SnSSe (Cm) was studied in PBE+D3(BJ), where its lattice parameter a equals 22.74 Å, its b lattice parameter equals 3.751 Å, its c lattice constant equals 8.802 Å, its ρ equals 5.295 g/cm³, its average nearest-neighbor distance equals 2.627 Å and its cell angle beta (conventional cell) equals 106.3 °. Within GGA-PBE, zirconium substituting for hafnium (Zr_Hf) (site 3 of 4) in Hf2TiCN2 (P3m1) (25% Zr doping) is found to have a lattice parameter a of 3.188 Å, a c lattice constant of 15.49 Å, a ⟨d_NN⟩ (dopant site, 6-fold coordination) of 2.307 Å and a per-atom volume change ΔV/V_0 of 0.712 %. Within GGA-PBEsol, pyrite FeSe2 is found to have a lattice parameter a of 5.687 Å, a ρ of 7.721 g/cm³, an average nearest-neighbor distance of 2.356 Å and a minimum distance between any two atoms of 2.356 Å. As measured, it has a = 5.786 Å (pyrite, single crystal, FeSe2-x, x from 0 to 0.05, high-pressure synthesis) and a density of 7.34 g/cm³ (dzharkenite, pyrite type, from X-ray cell). Within r²SCAN, Zn substituting for Na in KNa2BN2 (I4/mmm) (1 in 10) is found to have a lattice parameter a of 4.278 Å, a c lattice constant of 9.942 Å, a ⟨d_NN⟩ (dopant site, 4-fold coordination) of 2.105 Å and a per-atom volume change ΔV/V_0 of 0.313 %. Au substituting for Ir in IrCu6Al (P4/mmm) (1 in 4) was studied in GGA-PBE, where its lattice parameter a equals 3.744 Å, its c lattice constant equals 7.237 Å, its ⟨d_NN⟩ (dopant site, 12-fold coordination) equals 2.661 Å and its per-atom volume change ΔV/V_0 equals 0.953 %. Pb3C2Ge (P3m1) was studied in r²SCAN, where its lattice parameter a equals 3.956 Å and its c lattice constant equals 10.13 Å. Nickel substituting for iridium (Ni_Ir) in IrCo2 (P-3m1) (25% Ni-doped, under -0.8% (0001) epitaxial strain) was studied in GGA-PBEsol, where its lattice parameter a equals 2.589 Å, its c lattice constant equals 12.03 Å, its ⟨d_NN⟩ (dopant site, 12-fold coordination) equals 2.555 Å and its per-atom volume change ΔV/V_0 equals -1.351 %. TaNbC2 (R-3m) was studied in GGA-PBEsol, where its lattice parameter a equals 3.143 Å, its c lattice constant equals 15.40 Å, its ρ equals 11.26 g/cm³, its average nearest-neighbor distance equals 2.217 Å and its minimum distance between any two atoms equals 2.212 Å. LaFe2AsN (Cmcm) was studied in GGA-PBEsol, where its lattice parameter a equals 3.829 Å, its b lattice parameter equals 10.70 Å, its c lattice constant equals 6.826 Å, its ρ equals 8.066 g/cm³, its average nearest-neighbor distance equals 2.060 Å and its minimum distance between any two atoms equals 1.757 Å. As measured, LaFe2AsN (Cmcm) has a = 3.799, b = 11.115, c = 7.187 Å (300 K, powder X-ray diffraction, on the paper's own axes). Within GGA-PBEsol, ordered Ge1.5Si1.5N4 (Cc) is found to have a lattice parameter a of 8.028 Å, a b lattice parameter of 13.77 Å, a c lattice constant of 5.796 Å and a cell angle beta (conventional cell) of 90.48 °. TiVCN (R3m) was studied in GGA-PBE, where its lattice parameter a equals 2.972 Å and its c lattice constant equals 14.64 Å. Within PBE+D3(BJ), bismuth substituting for vanadium (Bi_V) in WVS3Se (P3m1) (1 out of 4) is found to have a lattice parameter a of 3.231 Å, a c lattice constant of 12.31 Å, a ⟨d_NN⟩ (dopant site, 6-fold coordination) of 2.726 Å and a per-atom volume change ΔV/V_0 of 5.214 %.